DFT results

r2SCAN run on Pt (Fm-3m), +3.6% shear strain between [110] and [001] finished: electronic density of states near the Fermi level (within about 0.2 eV) = 1.683 states/eV per atom, mean carrier speed at the Fermi energy = 4.366 10⁵ m/s, polarization-averaged intraband plasma energy = 8.858 eV, orientationally averaged ρλ figure of merit = 3.766 10⁻¹⁶ Ω m², strain energy = 3.572 meV atom⁻¹, shearing stress = 2.393 GPa [measured: unstrained Pt (Fm-3m): plasma energy = 6.6 eV (300 K, infrared Drude fit)]
PBE run on diyttrium carbide (R-3m), at 1.5 GPa finished: electronic density of states near the Fermi level (within about 0.2 eV) = 0.913 states/eV per atom, mean carrier speed at the Fermi energy = 2.296 10⁵ m/s
RPBE run on BaAlGe (P-6m2) finished: electronic density of states near the Fermi level (within about 0.2 eV) = 0.535 states/eV per atom, mean carrier speed at the Fermi energy = 4.478 10⁵ m/s
LDA run on L12 Pt3Sn, at 3 GPa finished: electronic density of states near the Fermi level (within about 0.2 eV) = 0.294 states/eV per atom, mean carrier speed at the Fermi energy = 3.210 10⁵ m/s
AM05 run on bcc rubidium finished: electronic density of states near the Fermi level (within about 0.2 eV) = 0.900 states/eV per atom, mean carrier speed at the Fermi energy = 7.357 10⁵ m/s, G_VRH = 0.92 GPa, E_Hill = 2.49 GPa, elastic stiffness constant C11 = 3.01 GPa, elastic stiffness constant C12 = 2.54 GPa [measured: shear modulus = 0.912 GPa (bcc (A2)), Young's modulus = 2.35 GPa (bcc, 298 K), C11 = 2.96 GPa (cubic, single crystal, 170 K), C12 = 2.5 GPa (bcc, 298 K)]
r2SCAN run on BCHf2 (R-3m) finished: electronic density of states near the Fermi level (within about 0.2 eV) = 0.362 states/eV per atom, mean carrier speed at the Fermi energy = 6.327 10⁵ m/s, polarization-averaged intraband plasma energy = 5.841 eV, Drude plasma frequency for light polarized in the basal plane = 6.388 eV, c-axis Drude plasma frequency = 4.557 eV, orientationally averaged ρλ figure of merit = 10.46 10⁻¹⁶ Ω m²
PBE run on V2AlC (P63/mmc), on the lattice of Ti2AlC finished: electronic density of states near the Fermi level (within about 0.2 eV) = 0.707 states/eV per atom
PBEsol run on B2 AuLu finished: electronic density of states near the Fermi level (within about 0.2 eV) = 0.475 states/eV per atom, mean carrier speed at the Fermi energy = 7.280 10⁵ m/s, polarization-averaged intraband plasma energy = 5.909 eV, orientationally averaged ρλ figure of merit = 11.33 10⁻¹⁶ Ω m²
r2SCAN run on SiTaTi (P3m1) finished: electronic density of states near the Fermi level (within about 0.2 eV) = 0.601 states/eV per atom, mean carrier speed at the Fermi energy = 3.879 10⁵ m/s, polarization-averaged intraband plasma energy = 4.159 eV, Drude plasma frequency for light polarized in the basal plane = 4.991 eV, c-axis Drude plasma frequency = 1.441 eV, orientationally averaged ρλ figure of merit = 13.31 10⁻¹⁶ Ω m²
PBE run on P2Rh2Sr (I4/mmm) finished: electronic density of states near the Fermi level (within about 0.2 eV) = 0.684 states/eV per atom
PBEsol run on B2 AgCd finished: electronic density of states near the Fermi level (within about 0.2 eV) = 0.250 states/eV per atom, polarization-averaged intraband plasma energy = 9.231 eV, orientationally averaged ρλ figure of merit = 8.882 10⁻¹⁶ Ω m²
LDA run on ordered Hf0.5Ti0.5C (P4/mmm) finished: electronic density of states near the Fermi level (within about 0.2 eV) = 0.150 states/eV per atom, mean carrier speed at the Fermi energy = 5.181 10⁵ m/s
PBEsol run on AlB2-type titanium diboride finished: electronic density of states near the Fermi level (within about 0.2 eV) = 0.125 states/eV per atom, orientationally averaged ρλ figure of merit = 23.49 10⁻¹⁶ Ω m², product of resistivity and electron mean free path in the ab plane = 21.47 10⁻¹⁶ Ω m², ρ0λ along c = 28.93 10⁻¹⁶ Ω m²
PBEsol run on omega-titanium finished: electronic density of states near the Fermi level (within about 0.2 eV) = 0.949 states/eV per atom, mean carrier speed at the Fermi energy = 2.322 10⁵ m/s, G_VRH = 63.68 GPa, E_Hill = 162.3 GPa, elastic stiffness constant C11 = 205.1 GPa, elastic stiffness constant C12 = 88.54 GPa [measured: shear modulus = 60 GPa (polycrystal, resonant ultrasound), Young's modulus = 152 GPa (polycrystal, resonant ultrasound), C11 = 178.9 GPa (300 K, measured polycrystal stiffness), C12 = 90.2 GPa (300 K, measured polycrystal stiffness)]
PW91 run on CMoW (R3m) finished: electronic density of states near the Fermi level (within about 0.2 eV) = 0.487 states/eV per atom, mean carrier speed at the Fermi energy = 5.829 10⁵ m/s
LDA run on half-Heusler MgPdSb (F-43m) finished: electronic density of states near the Fermi level (within about 0.2 eV) = 0.399 states/eV per atom, mean carrier speed at the Fermi energy = 8.337 10⁵ m/s
r2SCAN run on rock-salt titanium mononitride (Fm-3m), +0.8% uniaxial strain along [111] finished: electronic density of states near the Fermi level (within about 0.2 eV) = 0.409 states/eV per atom, mean carrier speed at the Fermi energy = 7.261 10⁵ m/s, polarization-averaged intraband plasma energy = 7.827 eV, Drude plasma frequency for light polarized in the basal plane = 7.866 eV, c-axis Drude plasma frequency = 7.747 eV, orientationally averaged ρλ figure of merit = 6.015 10⁻¹⁶ Ω m² [measured: unstrained TiN (Fm-3m): plasma energy = 7 eV]
PW91 run on AlB2-type yttrium diboride finished: electronic density of states near the Fermi level (within about 0.2 eV) = 0.321 states/eV per atom, mean carrier speed at the Fermi energy = 6.025 10⁵ m/s
PBEsol run on Pd2AuAgSn (P3m1), on the lattice of Pd2AuInSn finished: electronic density of states near the Fermi level (within about 0.2 eV) = 0.417 states/eV per atom, polarization-averaged intraband plasma energy = 6.056 eV, Drude plasma frequency for light polarized in the basal plane = 6.470 eV, c-axis Drude plasma frequency = 5.126 eV, orientationally averaged ρλ figure of merit = 11.23 10⁻¹⁶ Ω m², product of resistivity and electron mean free path in the ab plane = 10.10 10⁻¹⁶ Ω m²
PBEsol run on hcp cadmium metal, +1.6% uniaxial strain along [0001] finished: electronic density of states near the Fermi level (within about 0.2 eV) = 0.215 states/eV per atom, mean carrier speed at the Fermi energy = 14.54 10⁵ m/s, polarization-averaged intraband plasma energy = 7.997 eV, Drude plasma frequency for light polarized in the basal plane = 7.861 eV, c-axis Drude plasma frequency = 8.262 eV, orientationally averaged ρλ figure of merit = 12.04 10⁻¹⁶ Ω m²
LDA run on A15 V3Sb (Pm-3n) (remark: doubtful) finished: electronic density of states near the Fermi level (within about 0.2 eV) = 0.579 states/eV per atom
r2SCAN run on TaW7 (Im-3m) finished: electronic density of states near the Fermi level (within about 0.2 eV) = 0.387 states/eV per atom, G_VRH = 147.8 GPa, E_Hill = 381.8 GPa, elastic stiffness constant C11 = 532.0 GPa, elastic stiffness constant C12 = 191.6 GPa, elastic stiffness constant C44 = 134.5 GPa
LDA run on Nb2TaW (Fm-3m), on the lattice of TaWMo2 finished: electronic density of states near the Fermi level (within about 0.2 eV) = 0.923 states/eV per atom, mean carrier speed at the Fermi energy = 6.816 10⁵ m/s
PBE run on ordered Zr0.5Hf0.5N (P-6m2) finished: electronic density of states near the Fermi level (within about 0.2 eV) = 0.259 states/eV per atom, G_VRH = 150.8 GPa, E_Hill = 377.5 GPa, elastic stiffness constant C11 = 495.7 GPa, elastic stiffness constant C12 = 145.3 GPa, elastic stiffness constant C13 = 117.3 GPa